Simulation summary

When hexagonal elpasolite Cs2NaAlF6 (space group R-3m) is calculated with r2SCAN meta-GGA, the volume is 16 Å³ per atom. Experiment gives it a volume of 16.46 Å³/atom (diffraction).

When YFeSi (space group P4/nmm) is calculated with GGA-PBE, the volume is 18 Å³ per atom.

When YMnO₃ (space group Cc) is calculated with r2SCAN+U+rVV10, the magnetic moment is 0.8 μB per atom. Experimentally, YMnO3 (hexagonal, P63cm) has a saturation moment per atom of 0.04 μB (in a saturating field, average per Mn over oxygen-deficient strained film on Al2O3 with coexisting ferromagnetic and antiferromagnetic regions, SQUID magnetometry).

When 2H-TaS₂ (no spin) is calculated with r2SCAN+rVV10, the formation energy is -1.2 eV per atom. In experiments on TaS2 (P63/mmc), the formation enthalpy is -354 kJ/mol (powder, Kubaschewski's thermochemical tables).

We ran HSEsol on Be₅Ga₄B₆S₂₀ (space group I4̄) and found that its formation energy is -0.8 eV per atom.

When LiIrB (space group P6₃/mmc) (no spin) is calculated with r2SCAN meta-GGA, the density is 8.42 g/cm³, the cohesive energy is 5.21 eV/atom and the states at Fermi level is 0.18 per eV per atom.

When half-Heusler ZrPtSn is calculated with the RPA on formation and cohesion (on PBEsol's orbitals) (remark: from hcp Zr and white Sn), the formation energy by the RPA is -1.12 eV per atom.

We ran GGA-PBE on U₂CoNiSn₂ (space group P4̄m2) and found that its density is 10.71 g/cm³, its energy above competing phases is 68 meV/atom, its cohesive energy is 4.93 eV/atom and its states at Fermi level is 2.40 per eV per atom.

We ran GGA-PBE on FeCo₂B (space group Pnma) and found that its density is 8.02 g/cm³, its energy above competing phases is 17 meV/atom, its cohesive energy is 5.52 eV/atom and its states at Fermi level is 1.02 per eV per atom.

We ran r2SCAN+rVV10 on MnCN₂ (space group R3̄m) and found that its density is 3.51 g/cm³, its energy above competing phases is 8 meV/atom and its cohesive energy is 5.53 eV/atom.

We ran a study of an altermagnet's splitting in HSE06 (with r2SCAN's k-mesh correction) on Cs2AgCuF6 (space group P42/mnm) (remark: from a coarse k-mesh) and found that its mean altermagnetic splitting in HSE06 is 0.061 eV.

We ran r2SCAN meta-GGA on BaSrS4 (space group C2) and found that its density is 3.53 g/cm³, its energy above competing phases is 35 meV/atom and its cohesive energy is 4.25 eV/atom.

When Bi₂O₂Te (space group I4/mmm) is calculated with r2SCAN+rVV10, the magnetic moment is 0.0 μB per atom.

When Rb₃FeF₅ (space group P4/mmm) is calculated with r2SCAN+U, the formation energy is -2.8 eV per atom.

We ran r2SCAN+U on K₃FeBrF₅ (space group P4/m) and found that its formation energy is -2.6 eV per atom.

We ran r2SCAN+U+rVV10 on CoNbBr₆ (space group P1) and found that its largest atomic moment is 2.57 μB, its magnetisation is 0.10 T and its lead of parallel spins over the best other order is -34 meV per magnetic atom.

We ran HSE06 hybrid DFT on CaBi₂S₄ (space group R3̄m) and found that its calculated least direct gap is 1.86 eV.

When Na₃NbO₄ (space group P4̄3m) is calculated with r2SCAN meta-GGA, the calculated band gap is 4.5 eV.

We ran vdW-DF3-opt2 on Cs2O (space group R-3m) and found that its exfoliation energy is 9.8 meV/Å².

We ran r2SCAN meta-GGA on Tm₃Mg₅Ir₈ (space group Pm3̄m) (remark: 4f moments left out) and found that its magnetic moment is 0.0 μB per atom.

We ran r2SCAN meta-GGA on Ba₆Au₂Pb (space group Immm) and found that its volume is 42 Å³ per atom.

We ran r2SCAN+rVV10 on Si₂O₃(OH)₂·3H₂O (space group P1) and found that its calculated least direct gap is 6.04 eV.

When MnAl₂O₄ (space group Imma) is calculated with r2SCAN+U+rVV10, the largest atomic moment is 4.13 μB, the magnetisation is 0.00 T and the lead of parallel spins over the best other order is -58.1 meV per magnetic atom. As measured, MnAl2O4 (spinel, Fd-3m) has an ordered moment of 3.3 μB (for Mn, neutron diffraction).

We ran r2SCAN+rVV10 on LiEuSb (space group P63/mmc) and found that its formation energy is -1.1 eV per atom.

When Os₂BeSi (space group Fm3̄m) is calculated with GGA-PBE, the formation energy is -0.3 eV per atom.

We ran r2SCAN+U on CoRuO₄ (space group Cmmm) and found that its formation energy is -1.2 eV per atom.

When Cr₂SbO₆ (space group C2/m) is calculated with r2SCAN+U, the largest atomic moment is 2.19 μB, the magnetisation is 0.63 T and the lead of parallel spins over the best other order is 10 meV per magnetic atom.

When Mn₃CoN (space group P4̄m2) is calculated with GGA-PBE, the largest atomic moment is 2.15 μB, the magnetisation is 0.00 T, the size of the spin polarisation at Fermi level is 0.0 % and the lead of parallel spins over the best other order is -104 meV per magnetic atom.

We ran r2SCAN+U on Na₃Bi₃V₂O₁₀ (space group Amm2) (remark: the magnetic order is undecided) and found that its magnetic moment is 0.1 μB per atom.

When LaNi3Zn2 (space group P6/mmm) is calculated with PBEsol+DMFT at 600 K with a fixed double counting, the magnetic ions' share of the states at the poorer edge of the gap by DMFT, taken as 0 if there is no gap or a wide band sets it is 0.0 %.

When K₂Np₃O₁₀ (space group I4/mmm) is calculated with r2SCAN meta-GGA, the calculated least direct gap is 0.77 eV.

When Mg3Zr2N4 (space group R-3m) is calculated with r2SCAN meta-GGA, the formation energy is -1.2 eV per atom.